First-principles data

## yttrium nickel boride (YNi₄B) in P6/mmm, no. 191, (101̄0)-plane biaxial strain: +1.2%
PET-OMAD-S (machine-learned potential) results
energy relative to the unstrained cell: 3.208 meV/atom
mean in-plane stress, positive in tension: 3.495 GPa

## cesium lead tin selenide (Cs₄PbSnSe₆) in Cm, no. 8, (001)-plane biaxial strain: +2%
GGA-PBE results
lattice constant a: 15.62 Å
lattice constant b: 7.806 Å
lattice constant c: 10.91 Å
density: 4.124 g/cm³
mean distance to the nearest neighbour: 2.949 Å
shortest distance from Cs to its first shell of neighbours: 3.665 Å

## LiInP₂O₆ in C2, no. 5
PBE+D3(BJ) results
volume: 11.9 Å³ per atom

## SnGeO₄ in Cmmm, no. 65, +1% [100] uniaxial strain
GGA-PBE results
lattice constant a: 6.592 Å
lattice constant b: 6.654 Å
lattice constant c: 3.073 Å
density: 6.291 g/cm³
mean distance to the nearest neighbour: 1.960 Å
shortest distance from Ge to its first shell of neighbours: 1.929 Å

## zirconium titanium oxide (ZrTiO₄) in I4̄m2, no. 119, -2.4% [110] uniaxial strain
PET-OMAD-S (machine-learned potential) results
volume: 12.7 Å³ per atom

## niobium arsenide (NbAs) in I4₁md, no. 109, fixed NbP cell
GGA-PBEsol results
elastic constant C44: 99.75 GPa
Poisson's ratio (Hill average): 0.318
longitudinal speed of sound in a polycrystal: 6.848 km/s
transverse speed of sound in a polycrystal: 3.540 km/s
elastic Debye temperature: 472.8 K
lab value: unstrained NbAs (Weyl semimetal phase, I41md): Debye temperature = 450 K (single crystal, calorimetric, thermal relaxation calorimetry)

## fcc Ni
GGA-PBE results
volume: 10.9 Å³ per atom
lab value: volume = 10.94 Å³/atom (293 K, diffraction)

## Co-Fe compound CoFe₃ in P4/mmm, no. 123
LAK results
magnetic moment: 2.45 μB per atom
lab value: Fe0.75Co0.25 (alloy, Im-3m): saturation moment per atom = 2.45 μB (magnetization)

## TiMoTe4, sheet
rev-vdW-DF2 results
density of states within about 0.2 eV of the Fermi level: 0.672 states/eV per atom

## TaMoPt2Se8 in P-6m2, -0.8% uniaxial strain along [1-100]
r2SCAN+rVV10 results
mean transverse strain: 0.191 %

## CaC₂-I
GGA-PBE results
static dielectric constant: 10.5

## Pb₄SSeTe₂ in Pm, no. 6
DFT-LDA results
volume: 30.9 Å³ per atom

## Ni₃PdGe₂Si₂ in Pm, no. 6, +1.5% biaxial strain in (010), no Poisson relaxation
GGA-PBE results
mean distance to the nearest neighbour: 2.373 Å
shortest distance from Pd to its first shell of neighbours: 2.389 Å
longest distance from Pd to its first shell of neighbours: 2.963 Å

## TiSiO₄ in P2, no. 3, (010)-plane biaxial strain: +3%
GGA-PBE results
volume: 17.3 Å³ per atom

## aluminum chloride (AlCl₃), two-dimensional structure, +1% in-plane biaxial strain
PBE0@PBE results
ionization energy: 9.36 eV

## La₄P₂O₃ in P6̄m2, no. 187
MACE-MPA-0 (machine-learned potential) results
lowest optical phonon at the zone centre (negative if imaginary): -73.56 cm⁻¹

## barium manganese fluoride (BaMnF₄) in Cmc2₁, no. 36
GGA-PBE results
density: 4.494 g/cm³
mean distance to the nearest neighbour: 2.197 Å
lattice constant a: 4.262 Å
lattice constant b: 15.39 Å
lattice constant c: 6.044 Å
mean distance from the Mn site to its 6 nearest neighbours: 2.139 Å
lab value: density = 4.72 g/cm³ (orthorhombic, direct measurement), a = 4.237, b = 15.17, c = 6.021 Å (296 K, diffraction, on the paper's own axes)

## gallium indium nitride (GaInN₂) in R3̄m, no. 166, fixed GaScN₂ cell
GGA-PBEsol results
remark: doubtful
static dielectric constant: 32.5

## VOF₃ in P2₁/c, no. 14, (010)-plane biaxial strain: -0.75%
DFT-LDA results
computed band gap: 3.25 eV

## magnesium calcium oxide (MgCaO₂) in R3̄m, no. 166
PBE+D3 results
remark: doubtful
electron effective mass: 0.72 electron masses

## Ta-W-Nb compound TaW₂Nb in Pmmm, no. 47
GGA-PBEsol results
density: 16.17 g/cm³
mean distance to the nearest neighbour: 2.772 Å
lattice constant a: 3.201 Å
lattice constant b: 4.527 Å
lattice constant c: 4.546 Å
mean distance from the Nb site to its 8 nearest neighbours: 2.776 Å

## PbTe, sheet
DFT-LDA results
computed smallest direct gap: 1.079 eV

## Al₄AsP₃ in P4̄3m, no. 215
SevenNet-0 (machine-learned potential) results
volume: 21.5 Å³ per atom

## nickel antimonide (NiSb) in F4̄3m, no. 216
GGA-PBE results
formation energy: 0.18 eV per atom
lab value: NiSb (γ, P63/mmc): formation enthalpy = -66.2 kJ/mol